Computed values

Ag₂Au₂In (C2/c)
functional: r2SCAN
calculated density: 13.24 g/cm^3
decomposition energy (negative if stable): 20 meV atom⁻¹
cohesive energy (E_coh): 3.13 eV per atom
total DOS at the Fermi energy: 0.29 per eV per atom

ScCl3 (C2/m)
functional: r2SCAN+rVV10
volume per atom: 25.7 Å³ per atom
experiment: ScCl3 (R-3): volume 26.11 Å³/atom (293 K, diffraction)

Ti₄O₅ (I4/m)
functional: r2SCAN+U
net magnetic moment μ: 0.00 μB per atom

SrCu₃Mn₄O₁₂ (Im3̄), transition: Curie
functional: HSE06 fit to orders, Monte Carlo
TC (HSE06, energy mapping): 155 K